DFT results

compound & symmetry & system & functional & remark & result & observed \\
\hline
Ti2HfCN2 & I4/mmm & - & r2SCAN meta-GGA & - & bulk modulus 269 GPa & - \\
α-silver gallium oxide & R3̄m & - & DFT-LDA & - & volume 11.7 Å³ per atom & AgGaO2 (Pna21): volume 13.59 Å³/atom (293 K, diffraction) \\
rock-salt ScS & Fm-3m & - & SCAN & - & density of states within about 0.4 eV of the Fermi level 0.468 states/eV per atom & - \\
rock-salt BaSe & Fm-3m & +2% biaxial strain in the (001) plane, other dimensions held & PBE+SOC & - & calculated band gap 1.77 eV & unstrained BaSe (Fm-3m): band gap 3.6 eV \\
cubic aluminum antimonide & - & +3% uniaxial strain along [110] & GGA-PBEsol & - & density 4.179 g/cm³; mean distance to the nearest neighbour 2.667 Å; shortest distance from Al to its first shell of neighbours 2.667 Å; longest distance from Al to its first shell of neighbours 2.690 Å; mean transverse strain -0.796 % & unstrained AlSb (sphalerite, F-43m): density 4.218 g/cm³ \\
zinc-blende InAs & F-43m & - & SCAN & - & volume 28.2 Å³ per atom & volume 27.79 Å³/atom (diffraction) \\
tetragonal Ge₃Si & P4̄m2 & +3% uniaxial strain along [001] & r2SCAN meta-GGA & - & lattice constant a 3.937 Å; lattice constant c 5.773 Å; density 4.564 g/cm³; mean distance to the nearest neighbour 2.431 Å; shortest distance from Si to its first shell of neighbours 2.422 Å; longest distance from Si to its first shell of neighbours 2.422 Å & - \\
cubic H₃ILi₄ & Pm3̄m & - & GGA-PBEsol & - & density 2.111 g/cm³; mean distance to the nearest neighbour 2.494 Å; lattice constant a 4.987 Å; mean distance from H to its 6 nearest neighbours 2.494 Å; mean distance from I to its 6 nearest neighbours 2.494 Å & - \\
tetragonal MoNRu & P4/nmm & - & PET-OMat-S (machine-learned potential) & - & formation energy -0.14 eV per atom & - \\
rhombohedral diyttrium carbide (Y₂C) & R3̄m & +3% biaxial strain in the (0001) plane & GGA-PBEsol & - & calculated band gap 0.00 eV & unstrained Y2C (R-3m): band gap 0 eV (metallic, no gap) \\
hexagonal Au₂Ba & P6/mmm & - & GGA-PBEsol & - & resistivity at 300 K 19.0 μΩ cm & - \\
tetragonal HgTe₃Zn₂ & I4̄m2 & - & vdW-DF-C09 & - & formation energy -0.19 eV per atom & - \\
orthorhombic GeSi & Imm2 & - & GFN1-xTB (tight binding) & - & volume 24.3 Å³ per atom & - \\
face-centered cubic elemental silver & - & - & GGA-PBEsol & - & electron-phonon coupling constant λ 0.122; electrons' mean free path at 300 K 52.48 nm & electron–phonon coupling constant 0.13 (recommended thermodynamic lambda) \\
cubic rubidium (Rb) & Im3̄m & +2.4% biaxial strain in the (111) plane, other dimensions held & r2SCAN meta-GGA & - & resistivity from phonons at 300 K (in the basal plane) 6.838 μΩ cm; resistivity from phonons at 300 K (along c) 6.442 μΩ cm; electron-phonon coupling constant λ 0.121; electrons' mean free path at 300 K 41.04 nm & unstrained Rb (bcc, Im-3m): resistivity 13.1 μΩ cm (298 K), resistivity 12.5 μΩ cm (293 K) \\
K2PtBr4 & P4/mmm & +2% biaxial strain in the (001) plane, other dimensions held & r2SCAN meta-GGA & doubtful & hole mass (harmonic mean over directions) 3.969 m_e & - \\
rhombohedral Au₅Pd & R32 & - & optB86b-vdW & - & volume 17.0 Å³ per atom & - \\
orthorhombic nickel monoboride (NiB) & Cmcm & at 9 GPa & DFT-LDA & - & volume 7.4 Å³ per atom & NiB (Cmcm) at ambient pressure: volume 8.02 Å³/atom (diffraction) \\
parascandolaite (potassium magnesium trifluoride) & - & at 3 GPa & GGA-PBEsol & without LO-TO splitting & highest zone-center phonon frequency 512 cm⁻¹ & KMgF3 (Pm-3m) at ambient pressure: highest zone-centre phonon 456.7 cm⁻¹ (single crystal, infrared reflectivity at room temperature) \\
tetragonal Al₅Cu & P4/mmm & - & revTPSS & - & density of states within about 0.2 eV of the Fermi level 0.397 states/eV per atom & - \\
ZrWAl6 & P4/mmm & - & EAM (force field) & doubtful: it relaxed to a cell whose proportions differ from the given one's by over 8% & bulk modulus 84 GPa & - \\
trigonal N₂SiTa & P3m1 & - & MACE-MPA-0 (machine-learned potential) & - & elastic constant C44 89.02 GPa; Poisson's ratio (Hill average) 0.322; longitudinal speed of sound in a polycrystal 6.198 km/s; transverse speed of sound in a polycrystal 3.179 km/s; elastic Debye temperature 473.6 K & - \\
tetragonal yttrium orthovanadate (YVO₄) & I4₁/amd & - & PET-OMAD-S (machine-learned potential) & - & shear modulus (Hill average) 49.56 GPa; Young's modulus (Hill average) 132.3 GPa; elastic constant C11 238.7 GPa; elastic constant C12 49.78 GPa; elastic constant C13 83.84 GPa; elastic constant C33 306.4 GPa & Young's modulus 133 GPa, C11 244.5 GPa (zircon, 300 K, ultrasonic), C12 48.9 GPa, C13 81.2 GPa, C33 313.7 GPa (zircon, 300 K, ultrasonic) \\
CaNi2As2 & I4/mmm & - & revTPSS & doubtful: it includes the strain energy of another functional's geometry & formation energy -0.67 eV per atom & - \\